SrGeOS2 (P212121): calculated and measured properties

Band gap. Calculations give 4.39 eV with HSE, 3.74 eV with r²SCAN and 3.70 eV with r2SCAN+rVV10. Experiment gives 3.9 eV (298 K, UV-vis diffuse reflectance).